Computed values

## chalcopyrite CuInS2 in I-42d
AM05 results
volume per atom: 20.9 Å^3/atom
experiment: volume = 21.04 Å³/atom (diffraction)

## NdPt2 in Fd-3m, no. 227
HSE06 results
volume per atom: 19.3 Å^3/atom
experiment: volume = 18.98 Å³/atom (diffraction)